At the vdW-DF level, the tetragonal intermetallic Nb₂Co₂In(100) surface (space group P4/mbm) (film thickness 14.0 Å) (remark: doubtful: it includes the strain energy of another functional's geometry) shows a surface energy per unit area of 2.0 J m⁻².

According to OFR2, Sn_Ta in L12 TaRh₃ (space group Pm3̄m) (1 out of 8) (remark: doubtful: it includes the strain energy of another functional's geometry) has a substitution energy of 1.2 eV.

According to HSE06, the (11-20) surface of CaNbB4 (space group P6/mmm) (4.6 Å film) has a work function Φ of 3.6 eV.

At the r²SCAN level, a neutral H interstitial in Mg2ScPd3 (space group P4/mmm) (24-atom cell) shows an electronic DOS in a window of about ±0.4 eV centered on the Fermi energy of 0.410 states/eV per atom.

According to TASK, a sheet of hexagonal ZrSe₂ (zirconium selenide) (space group P6₃mc) (1 monolayer) has an IP of 6.1 eV. When ZrSe2 (P-3m1) is measured, the ionisation energy is 6.12 eV (single crystal, (001) face, photoemission).

According to r²SCAN, triclinic intermetallic TaMo₁₁Ir₄ (space group P1) (distant pair) has an electronic DOS in a window of about ±0.4 eV centered on the Fermi energy of 0.973 states/eV per atom and an E(pair) − E(isolated defects) of 0.022 eV.

According to HSEsol, neutral Va_P in NiAs-type AlP (space group P6₃/mmc) (periodic cell with 48 atoms) has an electronic DOS in a window of about ±0.4 eV centered on the Fermi energy of 0.102 states/eV per atom.

At the SG4 level, hexagonal V₄N₂PAs (space group P6̄m2) shows an electronic DOS in a window of about ±0.4 eV centered on the Fermi energy of 0.735 states/eV per atom.

According to r²SCAN+SOC, neutral Pd_Ag (site 1 of 3) in monoclinic intermetallic Pd₂Ag₅ (space group C2/m) (28-atom cell, Ag-rich growth conditions) (remark: doubtful: it includes the strain energy of another functional's geometry) has a defect formation enthalpy ΔHf of 0.2 eV.

At the LDA level, monoclinic Si₆C₅Ge (space group Pm) shows an electronic DOS in a window of about ±0.4 eV centered on the Fermi energy of 0.089 states/eV per atom.

At the r²SCAN level, a (010) slab of orthorhombic Rb₂TiF₅ (rubidium titanium fluoride) (space group Immm) (film thickness 9.5 Å) shows an electronic DOS in a window of about ±0.2 eV centered on the Fermi energy of 0.162 states/eV per atom, a DOS spin polarization near EF of 99.94 % and a largest atomic spin magnetic moment of 0.962 μ_B.

According to PBEsol, tetragonal intermetallic SrRhGa (space group P4/nmm) has a bulk modulus B of 41 GPa.

According to LDA, neutral Caᵢ in tetragonal CaLa₆Te₈ (calcium lanthanum telluride) (space group I4/mmm) (30-atom host supercell, chemical potentials taken from the elemental phases) (remark: doubtful: it includes the strain energy of another functional's geometry) has a defect formation enthalpy ΔHf of -1.8 eV.

According to PET-OMat-S (machine-learned potential), a neutral Se vacancy (site 2 of 5) in HfPt3S3Se5 (space group Cm) (24-atom cell, from the pure elements) (remark: doubtful: it includes the strain energy of another functional's geometry) has a defect formation enthalpy ΔHf of 1.3 eV.

At the HSE06 level, BeHgS2 (space group Pna21) shows a calculated smallest direct gap of 2.613 eV.

At the PBEsol level, Ga_Al in D019 YAl₃ (space group P6₃/mmc) (1 out of 18) shows an electronic DOS in a window of about ±0.4 eV centered on the Fermi energy of 0.340 states/eV per atom.